Calculated properties

kesterite Cu₂ZnGeS₄, +1.5% biaxial strain parallel to (110)
functional: rev-vdW-DF2
calculated min. direct gap: 0.227 eV
expt.: unstrained Cu2ZnGeS4 (I-4): band gap = 2.11 eV (10 K, optical transmission)

α-PbO2-type GeO$_2$, applied [001]–[010] shear of +3.6%
functional: GGA-PBEsol
calculated min. direct gap: 1.913 eV
expt.: unstrained GeO2 (rutile, P42/mnm): band gap = 4.6 eV (single crystal, spectroscopic ellipsometry)

Ba$_2$Ga$_2$TaNbO$_{10}$ (space group P-1, #2)
functional: DFT-LDA
calculated min. direct gap: 3.218 eV

LiIrSSe (space group R3m, #160)
functional: PBE0
calculated min. direct gap: 2.637 eV